Ba<sub>2</sub>CdGeO<sub>5</sub> in Pmm2
functional: PBE
electronic density of states near the Fermi level (within about 0.2 eV): 0.152 states/eV per atom

GaAl<sub>2</sub>NSb<sub>2</sub> in P3m1
functional: PBE
electronic density of states near the Fermi level (within about 0.2 eV): 0.204 states/eV per atom

Fe<sub>3</sub>Ge in Pm-3m, -0.5% uniaxial strain parallel to [110]
functional: PBE
electronic density of states near the Fermi level (within about 0.2 eV): 0.710 states/eV per atom
avg. Fermi velocity v<sub>F</sub>: 2.489 10⁵ m/s
electron spin polarization in an energy window around E<sub>F</sub>: -62.78 %
max. atomic spin moment m<sub>s</sub>: 2.141 Bohr magnetons
experiment: unstrained Fe3Ge (Pm-3m): ordered moment = 2.2 μB (for Fe, by magnetisation measurements)

Ge<sub>2</sub>SiC in P3m1, +3% (0001) biaxial strain
functional: RPBE
remark: doubtful
electronic density of states near the Fermi level (within about 0.2 eV): 0.087 states/eV per atom

TaSSe in R3m
functional: r²SCAN
electronic density of states near the Fermi level (within about 0.2 eV): 0.747 states/eV per atom
avg. Fermi velocity v<sub>F</sub>: 2.747 10⁵ m/s

τ-AlMn in P4/mmm
functional: r2SCAN+rVV10
electronic density of states near the Fermi level (within about 0.2 eV): 0.512 states/eV per atom
avg. Fermi velocity v<sub>F</sub>: 4.879 10⁵ m/s
electron spin polarization in an energy window around E<sub>F</sub>: -47.76 %
max. atomic spin moment m<sub>s</sub>: 2.724 Bohr magnetons
experiment: AlMn (τ, P4/mmm): ordered moment = 1.94 μB (for Mn)

copper gallium diselenide in Pmn2<sub>1</sub>, +1% (100) biaxial strain
functional: PBEsol
electronic density of states near the Fermi level (within about 0.2 eV): 0.050 states/eV per atom
elastic strain energy: 1.234 meV atom⁻¹
half-trace of the in-plane stress tensor (compression negative): 0.947 GPa

HfNbCl<sub>6</sub> in Fm-3m
functional: PBEsol
electronic density of states near the Fermi level (within about 0.2 eV): 0.659 states/eV per atom